{"formula": "ordered GaSe0.5S0.5", "sg": "P6_3mc, #186", "xc": "HSE06+D3", "volume per atom [A^3/atom]": 22.3}
{"formula": "Mn5O16Sc3Ti4", "sg": "P2, #3", "xc": "r²SCAN", "K_0 [GPa]": 162}
{"formula": "NbO6RbTe", "sg": "Ima2, #46", "xc": "r²SCAN", "E_f [eV per atom]": -2.08}
{"formula": "Co2Ni8Pt5", "sg": "C2/m, #12", "xc": "r²SCAN", "shear elastic modulus [GPa]": 88, "Young's modulus E [GPa]": 231}
{"formula": "Na3O6Sr2Ta(103) slab", "sg": "Fddd, #70", "xc": "RPBE", "ΔE_H (RPBE) [eV]": 0.32}
{"formula": "BiNaO4Ti", "sg": "Pbcm, #57", "xc": "HSE", "calculated energy band gap [eV]": 3.54}
{"formula": "Ac2S7Si2", "sg": "P-1, #2", "xc": "HSE", "volume per atom [A^3/atom]": 24.2}
{"formula": "Sn2WO5", "sg": "P21/c", "xc": "HSE", "calculated energy band gap [eV]": 2.86}
{"formula": "AgBBeCdS4", "sg": "I-4, #82", "xc": "HSE", "calculated energy band gap [eV]": 3.21}
{"formula": "YAlGeO5", "sg": "Pbam", "xc": "TASK", "calculated difference between the minimum direct gap and the fundamental gap with the TASK functional [eV]": 0.00}
{"formula": "C4Hf3U", "sg": "Cmmm, #65", "xc": "r²SCAN", "shear elastic modulus [GPa]": 160, "Young's modulus E [GPa]": 389}
{"formula": "HP3Si2", "sg": "Cc, #9", "xc": "r²SCAN", "E_f [eV per atom]": -0.10}
{"formula": "CuGa5Se4", "sg": "I-4", "xc": "r2SCAN+rVV10", "volume per atom [A^3/atom]": 24.4}
{"formula": "O16SbScSn7Ti3", "sg": "P2/m, #10", "xc": "r²SCAN", "volume per atom [A^3/atom]": 15.6}
{"formula": "NiTiZn2(100) slab", "sg": "F-43m, #216", "case": "NSP calculation", "xc": "r²SCAN", "E_surf [J/m^2]": 2.01}
{"formula": "Mn3N", "sg": "P4/nmm", "case": "(001) surface", "xc": "learned potential, on a structure that it relaxed and DFT didn't", "MLIP adsorption energy of H (MLIP-relaxed structure, no DFT relaxation) [eV]": 0.01, "OH adsorption energy from a machine learning potential (structure relaxed with that potential, not DFT) [eV]": 0.35, "E_ads(H) − E_ads(OH) (ML potential energies and geometry, not DFT-relaxed) [eV]": -0.34}
{"formula": "Be2SiTa3", "sg": "Pnma, #62", "xc": "r²SCAN", "calculated energy band gap [eV]": 0.00}
{"formula": "AcOI (actinium oxyiodide)", "sg": "P4/nmm, #129", "xc": "r2SCAN+rVV10", "K_0 [GPa]": 31}
{"formula": "ZrGaAlGe", "sg": "I-4m2", "case": "(112) surface", "xc": "r²SCAN", "E_surf [J/m^2]": 0.86}
{"formula": "Hf3Pt4", "sg": "R-3, #148", "xc": "r²SCAN", "K_0 [GPa]": 203}
{"formula": "Cs3I4In", "sg": "Im-3m, #229", "xc": "r2SCAN+rVV10", "mass density [g/cm3]": 4.80, "formation energy ΔE_cp relative to the most competing phases [meV atom⁻¹]": 35, "atomization energy per atom [eV per atom]": 2.78}
{"formula": "Mg2Ga2O3", "sg": "R-3m", "xc": "r²SCAN", "mass density [g/cm3]": 4.40, "formation energy ΔE_cp relative to the most competing phases [meV atom⁻¹]": 276, "atomization energy per atom [eV per atom]": 4.45}
{"formula": "GdH6K2Li", "sg": "Fm-3m, #225", "xc": "an estimate of Ce³⁺'s light (PBEsol ΔSCF and a learned potential's force constants, scaled to measurement)", "remark": "in a strongly distorted host", "est. Ce(III) 5d-to-4f transition energy in emission [eV]": 1.64}
{"formula": "Au6N3Ti4", "sg": "R-3m, #166", "xc": "r²SCAN", "total magnetic moment per atom [μB per atom]": 0.00}
{"formula": "HgPd5", "sg": "Cm, #8", "xc": "r²SCAN", "calculated energy band gap [eV]": 0.00}
{"formula": "NNaSn(11-20) slab", "sg": "R3m, #160", "case": "slab: large", "xc": "the study of adsorption in HSE06 (starting from r2SCAN's structures)", "E_ads(H) from HSE06 [eV]": -1.23}
{"formula": "LaO7Sr2V2", "sg": "C2/m, #12", "xc": "r²SCAN", "volume per atom [A^3/atom]": 12.6}
{"formula": "GeLaLiS3", "sg": "Pnma, #62", "xc": "r2SCAN+rVV10", "mass density [g/cm3]": 4.15, "formation energy ΔE_cp relative to the most competing phases [meV atom⁻¹]": 99, "atomization energy per atom [eV per atom]": 4.70}
{"formula": "columbite-type NiV2O6", "sg": "Pbcn", "xc": "r2SCAN+U+rVV10", "E_f [eV per atom]": -2.10}
{"formula": "CuRbS2SeTh", "sg": "Cmcm, #63", "xc": "HSE", "E_f [eV per atom]": -1.61}
{"formula": "Zn(OH)F", "sg": "Pnma", "xc": "derived from HSE06, and from the study of self-trapping (r2SCAN+rVV10, with the carrier's self-interaction removed), with any spin-orbit correction", "calculated E_g (incl. any SOC shift) − STH level depth [eV]": 3.22}
{"formula": "C6NaSn2Ta7", "sg": "P-6m2, #187", "xc": "r²SCAN", "E_f [eV per atom]": -0.54}